| Formula | Symmetry | Case | Functional | Remark | Computed E_gap [eV] | observed |
|---|---|---|---|---|---|---|
| Zr₃TiS₅Se₃ | P3m1, no. 156 | - | PBEsol | doubtful: the gap is so narrow that the bands may be crossed or inverted | 0.0 | - |
| Sc2RuCo | Fm-3m | - | HSE06 | - | 0.0 | - |
| AlNiRuMn | F4̄3m, no. 216 | +0.75% [001] uniaxial strain | HSE06 | - | 0.0 | - |
| RuAsSe | P2₁/c, no. 14 | - | DD-RSH-CAM | - | 1.2 | - |
| Ba₂OTe | P4/nmm, no. 129 | [001]–[100] shear strain: +3% | HSE06 | - | 2.6 | Ba2OTe (P4/nmm): optical gap = 2.93 eV (for light polarised perpendicular to c, at an unstated temperature, by optical absorption, on a thin flake of a single crystal) |
| In2GaAs2Sb | P3m1 | - | HSE06 | - | 0.0 | - |
| Ti3PtZn2 | P-3m1 | - | PBEsol | - | 0.0 | - |
| TaRb₃O₈ | I4̄2m, no. 121 | - | WC | - | 3.1 | - |
| HgNiYGe₂ | I4̄m2, no. 119 | (001) biaxial strain, ε = +0.75% | HSE06 | - | 0.0 | - |
| NiCo₂Si₃P₆ | C2, no. 5 | - | HSE06 | doubtful | 0.3 | - |
| VMgI₄ | R3̄m, no. 166 | +2.4% [112̄0] uniaxial strain | rVV10 | - | 1.2 | - |
| YIn2AlN4 | Cmmm | on the lattice of ScIn2AlN4 | r²SCAN | - | 1.3 | - |